Ag6MnV2F18 (space group P-1) / PBE+U / average volume per atom: 15.8 Å³ per atom
brookite TiO₂, (001)-plane biaxial strain: -3% / GGA-PBE / average volume per atom: 10.7 Å³ per atom [measured: unstrained TiO2 (Pbca): volume = 10.72 Å³/atom (diffraction)]
cubic double perovskite Ba₂BiTaO₆ / BLYP / average volume per atom: 17.1 Å³ per atom
MnP-type VAs (space group Pnma) / SevenNet-0 (machine-learned potential) / average volume per atom: 15.5 Å³ per atom
HfZr2TiO8 (space group P-42m), at 7.5 GPa / PET-OMat-S (machine-learned potential) / average volume per atom: 10.7 Å³ per atom
Pb6S5Se (space group C2/m), at 2 GPa / GGA-PBEsol / average volume per atom: 25.3 Å³ per atom
Co4GeSi3 (space group R3), at 3 GPa / PET-OMAD-S+D3(BJ) (machine-learned potential) / average volume per atom: 10.4 Å³ per atom
NbW (space group Cmmm) / PET-MAD-S 1.6 (machine-learned potential) / average volume per atom: 16.9 Å³ per atom
Sc₂InN₃ (space group Immm) / GGA-PBE / average volume per atom: 12.0 Å³ per atom
wurtzite AlN / RPBE+D4 / average volume per atom: 10.3 Å³ per atom [measured: volume = 10.43 Å³/atom (diffraction)]
GaCdInO₄ (space group R3m), under an applied pressure of 7.5 GPa / GGA-PBEsol / average volume per atom: 12.2 Å³ per atom
BiIn₂SbTe₆ (space group R3m), (001)-plane biaxial strain: -1% / SevenNet-0+D3(BJ) (machine-learned potential) / average volume per atom: 31.0 Å³ per atom
Na4FeO3 (space group Cc) / PET-OMat-S (machine-learned potential) / average volume per atom: 15.5 Å³ per atom [measured: volume = 14.99 Å³/atom (diffraction)]
KLaSn₂O₆ (space group P4/mmm) / SevenNet-0+D3(BJ) (machine-learned potential) / average volume per atom: 13.6 Å³ per atom
CuGaOSe (space group P3m1) / GGA-PBEsol / average volume per atom: 16.1 Å³ per atom
TaHf₂NbSi₄ (space group Pmmm) / GGA-PBE / average volume per atom: 16.7 Å³ per atom
CdPbS₂ (space group P4/mmm) / GGA-PBEsol / average volume per atom: 20.7 Å³ per atom
ScPdZn (space group Cmcm) / GGA-PBEsol / average volume per atom: 16.7 Å³ per atom
InGa₂Sb₃ (space group P3m1) / PET-OMat-S (machine-learned potential) / average volume per atom: 32.2 Å³ per atom
TaNbP₂ (space group Imm2) / GGA-PBE / average volume per atom: 15.9 Å³ per atom
6H-SiC (space group P6₃mc), initial structure: P63mc, variant 1 / Tersoff (force field) / average volume per atom: 10.1 Å³ per atom [measured: volume = 10.36 Å³/atom (6-layer polytype, diffraction)]
GeSc₂S₂Te₂ (space group Imm2) / GGA-PBE / average volume per atom: 27.6 Å³ per atom
Ba2SnTiO6 (space group Pmm2) / SevenNet-l3i5 (machine-learned potential) / average volume per atom: 14.0 Å³ per atom
HoCoCd2Ga3 (space group P-4m2), +3% biaxial strain in the (001) plane / GGA-PBE / average volume per atom: 20.1 Å³ per atom
VAg₃ (space group Pm3̄m), uniaxial [111] strain of -1% / GGA-PBE / average volume per atom: 17.6 Å³ per atom
monoclinic AlNbO₄ / PET-OMAD-S (machine-learned potential) / average volume per atom: 11.8 Å³ per atom
CdSnNAs (space group R3m) / GGA-PBEsol / average volume per atom: 21.0 Å³ per atom
Co₃Ni (space group Pm3̄m) / GGA-PBEsol / average volume per atom: 10.4 Å³ per atom
W2Mo2S3Se5 (space group P3m1), -1.6% biaxial strain in the (0001) plane / PET-OMAD-S+D3(BJ) (machine-learned potential) / average volume per atom: 17.4 Å³ per atom
gamma-TiAl (space group P4/mmm) / GGA-PBE / average volume per atom: 16.2 Å³ per atom
Ba₂ZrPbO₆ (space group P4/mmm) / SevenNet-l3i5 (machine-learned potential) / average volume per atom: 15.9 Å³ per atom
ZnCdSnO₃ (space group P4mm) / rev-vdW-DF2 / average volume per atom: 16.0 Å³ per atom